Crystal; Space group; observed; Method; Remark; Computed band gap [eV]
CrNi3Sb4; P-3m1; -; r2SCAN meta-GGA; -; 0.00
NdCo12B6; R-3m; -; r2SCAN meta-GGA; 4f levels left out; 0.00
AgCuZnGeTe4; I-4; -; HSE06 hybrid DFT; -; 0.35
KC6O3NH4; P2_1/c; -; GW (G₀W₀@r²SCAN); -; 5.27
Mg6SiO8; Fm-3m; -; r²SCAN+rVV10; -; 5.85
BaAl2Te4; P4/nbm; -; HSE06 hybrid DFT; -; 2.33
Ba3Zr2S7; I4/mmm; Ba3Zr2S7 (P42/mnm): band gap 1.28 eV (single crystal, 295 K, photoluminescence peak); HSE06 hybrid DFT; -; 1.24
ordered AlSb0.5As0.5; I-42d; -; r²SCAN+rVV10; -; 1.51
CuGa2AsTe2; I-4m2; -; HSE06 hybrid DFT; -; 0.94
Mn5O8; C2/m; -; r²SCANh; -; 2.02
ErMnSi; Pnma; -; r2SCAN meta-GGA; 4f levels left out; 0.00
NaLiZnTe2; P3m1; -; r²SCAN+rVV10; -; 1.42